Calculated properties

According to HSE06+D3(BJ), GeSiN2O in Cm has a calculated energy gap of 5.01 eV.
Experimentally, bulk NbSe2 (P63/mmc) has a band gap of 0 eV (a metal, no gap). According to r2SCAN, a 2D sheet of 3R-NbSe2 (layer number N = 1) has a calculated energy gap of 0.00 eV.
At the PBE0@PBE level, HfZrS6 in Pm shows a calculated energy gap of 2.72 eV.
According to HSE06@PBE, monoclinic Bi2Sb2SeTe5 in #6 has a calculated energy gap of 0.45 eV.
Experiment gives RbCl (rocksalt, Fm-3m) a band gap of 8.2 eV (80 K, direct, Γ15(3/2)-Γ1 interband threshold, optical absorption). At the B3LYP level, CsCl-type RbCl shows a calculated energy gap of 6.86 eV.
At the PBE level, TiTaNbC3 in P3m1 shows a calculated energy gap of 0.00 eV.
Experiment gives bulk BiSeI (Pnma) a band gap of 1.29 eV (powder, diffuse reflectance). At the PBE level, the (010) surface of BiSeI in Pnma (8.4 Å film) shows a calculated energy gap of 1.92 eV.
Experiment gives bulk HfO2 (phase not stated) a band gap of 5.8 eV (approximate). According to HSE06@PBE, the t-HfO2 (1 0 0) surface (thickness t = 9.0 Å) has a calculated energy gap of 4.76 eV.
Experiment gives bulk TiAl (P4/mmm) a band gap of 0 eV (metallic, no gap). At the PBEsol level, the orthorhombic TiAl (1 1 0) surface in #47 (thickness t = 9.5 Å) shows a calculated energy gap of 0.00 eV.
According to HSE06, Rb2Sn2O3 in R-3m has a calculated energy gap of 1.90 eV.
According to BLYP, ScCoTeSe in P3m1 has a calculated energy gap of 0.00 eV.
According to HSE06@PBE, the tetragonal Cd2HgTe3 (1 0 0) surface in #119 (thickness t = 7.1 Å) has a calculated energy gap of 1.76 eV.
According to HSE06@PBE, monoclinic ordered Sn0.5Ge0.5Te in #8 has a calculated energy gap of 0.70 eV.
At the SCAN level, rhombohedral CuAgTi3TeP6O24 in #146 shows a calculated energy gap of 0.95 eV.
Experiment gives BN (P-6m2) an optical gap of 6.1 eV (film, 1 layer, 10 K, deep-UV reflectance and photoluminescence). According to HSE06, a 2D sheet of hexagonal BN in #187 (thickness of 4 layers) has a calculated energy gap of 5.70 eV.
At the WC level, rhombohedral ordered ZnSe0.2Te0.8 in #160 shows a calculated energy gap of 0.82 eV.
According to PBEsol+D3(BJ), a sheet of CNH6F in R3m (1 layer) (remark: doubtful) has a calculated energy gap of 5.69 eV.
According to HSE06@PBE, Mg3ZnF8 in Immm has a calculated energy gap of 8.12 eV.
At the LDA (VWN) level, a 2D sheet of trigonal ordered SnSe0.5S1.5 in #164 (thickness of 3 layers) shows a calculated energy gap of 1.01 eV.
When bulk S (Fddd) is measured, the band gap is 2.6 eV (300 K). At the PBEsol level, the cubic S (0 0 1) surface in #221 (thickness t = 15.2 Å) shows a calculated energy gap of 0.00 eV.
At the PBE level, the monoclinic TiSi2O6 (0 0 1) surface in #15 (thickness t = 5.0 Å) shows a calculated energy gap of 0.55 eV.
At the LDA level, PbO-type FeTe shows a calculated energy gap of 0.00 eV.
At the PBE level, the hexagonal VMoN2 (10-10) surface in #194 (thickness t = 4.8 Å) shows a calculated energy gap of 0.00 eV.
At the PBEsol level, the monoclinic AgAsO2 (0 0 1) surface in #5 (thickness t = 18.9 Å) shows a calculated energy gap of 2.24 eV.